Simulation summary

We ran rMGGAC on monoclinic In2TaNbO8 [P2] (+0.75% biaxial strain in the (010) plane) (remark: doubtful: the run may have ended in a false, metastable or unconverged electronic or spin state) and found that its calculated smallest direct gap is 4.181 eV.

When SiTe2 [Ibam] (-1.5% biaxial strain in the (001) plane) is calculated with HSE06+D3(BJ) (remark: doubtful: the gap is so narrow that the bands may be crossed or inverted), the calculated smallest direct gap is 0.620 eV.

We ran hybrid DFT (HSE06) on monoclinic MgCd2Zn4O7 [Cm] and found that its calculated smallest direct gap is 2.462 eV.

When tetragonal BeO [I4/m] is calculated with hybrid DFT (HSE06), the calculated smallest direct gap is 8.360 eV. Measurements on BeO (P63mc) find a band gap of 10.6 eV.

When tetragonal Ge [P43212] (+1.5% biaxial strain in the (001) plane) is calculated with WC, the calculated smallest direct gap is 0.272 eV.

We ran r2SCANh on cubic Cs2HgSe [Fm-3m] and found that its calculated smallest direct gap is 2.697 eV.

When orthorhombic MgZnSSe [Pmm2] (at 0.5 GPa) is calculated with hybrid DFT (HSE06), the calculated smallest direct gap is 3.212 eV.

When orthorhombic Sr2SnO4 [Cmce] (at 2.5 GPa) is calculated with DFT (r2SCAN), the calculated smallest direct gap is 3.930 eV. In experiments on Sr2SnO4 (Cmce) at ambient pressure, the optical gap is 4.6 eV (roughly, at an unstated temperature, by optical absorption).